First-principles data

crystal	symmetry	case	expt.	functional	remark	result
NbO2	I41/amd	+1.5% biaxial strain in the (001) plane	unstrained NbO2 (I41/a): volume 11.72 Å³/atom (diffraction)	DFT-r2SCAN	-	cell volume per atom 12.1 Å³/atom
Bi3IO4	P4/mmm, no. 123	-	-	DFT-PBEsol	-	cell volume per atom 18.8 Å³/atom
AlFe3Ge2	P6/mmm, no. 191	without spin polarization	-	DFT-r2SCAN	-	density of states N(E) averaged over approximately E_F ± 0.4 eV 1.530 states/eV per atom; ΔE relative to the FM-initialized calculation 634.0 meV per Fe atom
CdAl2SnO6	P-3m1	+1% biaxial strain in the (0001) plane	-	MACE-MPA-0+D3(BJ) (machine-learned potential)	-	cell volume per atom 11.6 Å³/atom
CoNi2Pd	P4/mmm, no. 123	-	-	WC	-	density of states N(E) averaged over approximately E_F ± 0.2 eV 1.079 states/eV per atom; mean carrier speed at the Fermi energy 3.193 10⁵ m/s; near-E_F spin polarization -66.75 %; highest spin moment of any atom 1.861 Bohr magnetons
CMoNTa	P3m1, no. 156	(0001) in-plane biaxial strain of +1%	-	DFT-r2SCAN	-	cell parameter a 2.965 angstrom; cell length c 22.89 angstrom; density 11.55 g/cm3; average nearest-neighbor distance ⟨d_NN⟩ 2.209 angstrom; d_min(N–first shell) 2.181 angstrom; longest center-to-vertex distance in the N coordination polyhedron 2.265 angstrom
Fe2NiB3	R32	on the lattice of Fe2RuB3	-	DFT (LDA)	-	net magnetic moment μ 0.17 Bohr magnetons per atom
Cu3NiRu5	Imm2, no. 44	-	-	DFT (LDA)	-	density of states N(E) averaged over approximately E_F ± 0.2 eV 0.958 states/eV per atom
C5Si3VW	P3m1, no. 156	-	-	PET-OMat-S (machine-learned potential)	-	second-order elastic constant C44 68.31 GPa; ν_VRH 0.295; v_L (polycrystal) 7.724 km s⁻¹; S-wave velocity of the polycrystalline material 4.162 km s⁻¹; elastic-constant Debye temperature T_D 618.2 K
In5N4P	R3m, no. 160	ε = +2% along [11-20], all other strain components zero	-	DFT-r2SCAN	-	average nearest-neighbor distance ⟨d_NN⟩ 2.207 angstrom; d_min(N–first shell) 2.156 angstrom; longest center-to-vertex distance in the N coordination polyhedron 2.233 angstrom
GaS	R-3m	-1.2% uniaxial strain along [11-20]	unstrained GaS (P63/mmc): volume 21.57 Å³/atom (diffraction)	PET-OMAD-S+D3(BJ) (machine-learned potential)	-	cell volume per atom 20.1 Å³/atom
ordered Sn0.125Ge0.125Si0.75	P1, no. 1	-	-	PET-OMat-S (machine-learned potential)	-	total energy with respect to the I-4-ordered phase -1.139 meV per atom
AuHSe	P-1, no. 2	-	-	HSEsol	-	calculated VBM–CBM gap 0.00 eV
SbCl5	P21/c	at 3 GPa	SbCl5 (P21/c) at ambient pressure: volume 27.27 Å³/atom (diffraction)	r²SCAN+D4	-	cell volume per atom 23.6 Å³/atom
AlAs7Ga6	R3m, no. 160	-	-	DFT-r2SCAN	-	electron effective mass m* 0.06 m₀
LuTi2FeN	P4/mmm	at 3 GPa	-	revTPSS	-	density of states N(E) averaged over approximately E_F ± 0.2 eV 0.969 states/eV per atom; near-E_F spin polarization -1.83 %; highest spin moment of any atom 2.305 Bohr magnetons
Ba2H3In3Si3Sr	R3, no. 146	-	-	MS2	doubtful: it includes the strain energy of another functional's geometry	E_f -0.36 eV atom⁻¹
MgVO3	Cmcm	-2% biaxial strain in the (010) plane	-	DFT-r2SCAN	-	net magnetic moment μ 0.20 Bohr magnetons per atom
Co7Fe2Pt3	Cm, no. 8	lattice parameters set to Fe2Co7Ni3 values	-	DFT-PBEsol	-	net magnetic moment μ 1.33 Bohr magnetons per atom
Fe7Ni9	I4/mmm	-	-	DFT-r2SCAN	not the ground state; doubtful	cell volume per atom 11.1 Å³/atom
chalcopyrite AgGaTe2	-	-0.5% uniaxial deformation along [110]	-	DFT-HSE06	-	electron effective mass m* 0.10 m₀
Cl3CsNb	P6_3/mmc, no. 194	lattice parameters set to CsVCl3 values	-	DFT-PBEsol	-	average nearest-neighbor distance ⟨d_NN⟩ 2.743 angstrom; ⟨d⟩ from the Nb site to its 6 NNs 2.553 angstrom
Be3PbS3Se	Pmm2, no. 25	-	-	DFT-HSE06	-	calculated minimum direct band gap 1.728 eV
Si6TaV2	C222, no. 21	P = 2.5 GPa	-	DFT-r2SCAN	-	cell volume per atom 13.1 Å³/atom
Ni3Sn-type Mn3Sn	-	-	volume 15.77 Å³/atom (diffraction)	r²SCAN+rVV10	-	cell volume per atom 16.2 Å³/atom
LiCaLuF6	P3	-	-	RS-DDH	-	calculated VBM–CBM gap 12.48 eV
ordered Zr0.5Ti0.5Ta6W	Fm-3, no. 202	+1% uniaxial deformation along [110]	-	EAM (force field)	-	cell volume per atom 18.7 Å³/atom
Au3Cu	Pm-3m	+2% biaxial strain in the (110) plane	-	EAM (force field)	-	total energy per atom referenced to zero strain 7.155 meV per atom; average in-plane stress (tensile positive) 3.596 GPa
AgCu2Zn	P4/mmm, no. 123	-	-	DFT-r2SCAN	-	density of states N(E) averaged over approximately E_F ± 0.2 eV 0.276 states/eV per atom; mean carrier speed at the Fermi energy 10.87 10⁵ m/s
beta-Li3N	-	shear strain of +4.5% between the [11-20] and [1-100] directions	unstrained Li3N (P6/mmm): refractive index 2.12 (at 589 nm)	HSE06+BSE	-	589 nm refractive index with excitonic contributions included 2.579
Mo2CoPtAl8	R3	-	-	vdW-DF-cx	-	density of states N(E) averaged over approximately E_F ± 0.4 eV 0.402 states/eV per atom
Ge4HfNi4Zr2	Immm, no. 71	-1% uniaxial deformation along [100]	-	DFT-PBEsol	-	density of states N(E) averaged over approximately E_F ± 0.4 eV 0.437 states/eV per atom; total energy per atom referenced to zero strain 1.035 meV per atom; σ (uniaxial, tension positive) -2.285 GPa